Within PET-OMat-S (machine-learned potential), tetragonal CoFePt$_3$Ni$_3$ (P$\bar{4}$m2) (remark: without LO-TO splitting) is found to have a highest optical phonon frequency at Γ of 242 cm-1.
Within PET-OMat-S (machine-learned potential), rhombohedral ZrTaC$_2$ (R$\bar{3}$m) (under uniaxial strain of -1.2% in the [0001] direction) is found to have a strain energy of 2.108 meV atom⁻¹ and a uniaxial normal stress (compression negative) of -4.719 GPa.
Within PET-MAD-S 1.6 (machine-learned potential), ZrSi5N8 (I-4) (remark: without LO-TO splitting) is found to have a highest optical phonon frequency at Γ of 991 cm-1.
orthorhombic GaAl$_2$As$_3$ (Cmcm) was studied in PET-OMat-S (machine-learned potential), where its lowest zone-center optical phonon frequency (negative if imaginary) equals -183.6 cm-1.
trigonal HgZnS$_2$ (P3m1) ((11$\bar{2}$0) plane strained biaxially by +1%) was studied in PBE, where its m$_e$* equals 0.07 m₀.
orthorhombic GaAl$_2$B$_3$N$_6$ (Amm2) (pressure: 3 GPa) was studied in PET-OMAD-S+D3(BJ) (machine-learned potential), where its V/N equals 10.1 Å3/atom.
Within MACE-MPA-0 (machine-learned potential), tetragonal YGaN$_2$ (P4/mmm) is found to have a formation energy per atom of -0.68 eV per atom.
Within MACE-MPA-0 (machine-learned potential), monoclinic WTiV$_2$O$_8$ (P2/m) is found to have a Voigt–Reuss–Hill shear modulus of 72.90 GPa and an isotropic Young's modulus in the Voigt–Reuss–Hill (VRH) scheme of 192.3 GPa.
trigonal TiSSe (P3m1) was studied in LDA, where its electronic DOS in a window of about ±0.2 eV centered on the Fermi energy equals 0.268 states/eV per atom and its mean Fermi speed equals 3.703 10⁵ m/s.
Within HSE06@PBE, hexagonal MgZn$_2$O$_3$ (P6$_3$mc) (pressure: 6 GPa) is found to have a computed direct band gap of 3.317 eV. As measured, MgZn2O3 (alloy, P63mc) has a band gap of 3.99 eV (film, optical transmission).
Within LDA, tetragonal Zn$_5$S$_2$SeTe$_2$ (I$\bar{4}$m2) is found to have a m$_e$* of 0.12 m₀.
A two-dimensional (2D) nanosheet of GaS was studied in PBE, where its average in-plane Young's modulus Y$_{2D}$ equals 78.12 N/m.